In the lab, ZnS (10-layer polytype, P63mc) shows a volume of 19.76 Å³/atom (diffraction). Within PBE, B1 zinc sulfide is found to have a volume of 16.6 Å³ per atom. BaPbRu2O6 (P4/mmm) was studied in PBEsol (remark: doubtful), where its electronic DOS in a window of about ±0.2 eV centered on the Fermi energy equals 0.534 states/eV per atom and its largest atomic spin magnetic moment equals 0.968 μ_B. YAl6InN8 (C2/m) (at 12 GPa) was studied in LDA, where its direction-averaged hole mass m_h (harmonic mean) equals 0.688 mₑ. Within PBEsol, MoPt intermetallic (No. 187) ((0001) in-plane biaxial strain of -3%, no out-of-plane cell relaxation) is found to have an avg. NN distance r_NN of 2.696 Å, a shortest Pt nearest-neighbour distance of 2.696 Å and a maximum first-shell bond length around platinum of 2.728 Å. ScGaAl2O6 (R3) was studied in LDA, where its calculated E_g^dir equals 4.546 eV. Within r²SCAN, Re6Pb2MnO18 (R-3m) is found to have a magnetic moment of 0.31 Bohr magnetons per atom. InGa3Se3S (P3m1) (-2% biaxial strain in the (0001) plane) was studied in optB88-vdW, where its calculated electronic band gap equals 1.05 eV. As measured, unstrained H2CdO2 (Cm) has a volume of 9.85 Å³/atom (diffraction). Within LDA, β-H₂CdO₂ (-1.6% equibiaxial strain in (0001)) is found to have a volume of 8.8 Å³ per atom. When Pd (Fm-3m) is measured, the shear modulus is 43 GPa (polycrystal, coarse-grained, fully dense), the Young's modulus is 112 GPa (fcc, 298 K), the C11 is 227.1 GPa (fcc, 298 K) and the C12 is 176 GPa (fcc, 298 K). Within PBE, Pd (palladium) (No. 225) is found to have an electronic DOS in a window of about ±0.2 eV centered on the Fermi energy of 2.230 states/eV per atom, an avg. Fermi velocity v_F of 2.758 10⁵ m/s, a Voigt–Reuss–Hill shear modulus of 43.10 GPa, a Young's modulus (Voigt–Reuss–Hill average) of 119.1 GPa, an elastic stiffness c11 of 200.5 GPa and an elastic stiffness c12 of 151.7 GPa. cubic SrZrO3 (Pm-3m) was studied in GW (G0W0@PBE), where its calculated E_g^dir equals 5.229 eV. Within MACE-MPA-0 (machine-learned potential), the tungsten vanadium oxide WVO₄ (No. 113) (remark: doubtful: it relaxed to a cell whose proportions differ from the given one's by over 8%) is found to have an elastic stiffness c44 of 75.05 GPa, a Poisson's ratio (Hill) of 0.321, a polycrystalline longitudinal sound velocity of 6.279 km s⁻¹, a v_t (polycrystal) of 3.224 km s⁻¹ and a θ_D from elastic constants of 475.8 K. the scandium titanium nitride ScTiN₂ (No. 59) was studied in PET-MAD-S 1.6 (machine-learned potential), where its softest optical mode frequency at q = 0 (negative if unstable) equals 214.7 cm^-1. When HBr (Cmc21) is measured, the volume is 23.36 Å³/atom (diffraction). Within LDA, HBr phase III (Cmc21) is found to have a volume of 17.9 Å³ per atom. Within PBEsol, a nanosheet of Nb₂CO₂ (biaxial strain ε_∥ = +1%) is found to have an avg. NN distance r_NN of 2.111 Å, a thickness d from the bottommost to the topmost atom of 4.572 Å, a shortest Nb nearest-neighbour distance of 2.089 Å and a maximum first-shell bond length around niobium of 2.195 Å. In experiments on CdF2 (Fm-3m), the volume is 13.03 Å³/atom (diffraction). Within PBEsol+D3(BJ), CdF2 (P3121) is found to have a volume of 12.6 Å³ per atom. Within PBEsol, the scandium aluminum nitride Sc₄AlN₅ (No. 71) (+2.4% equibiaxial strain in (010)) is found to have a volume of 11.0 Å³ per atom.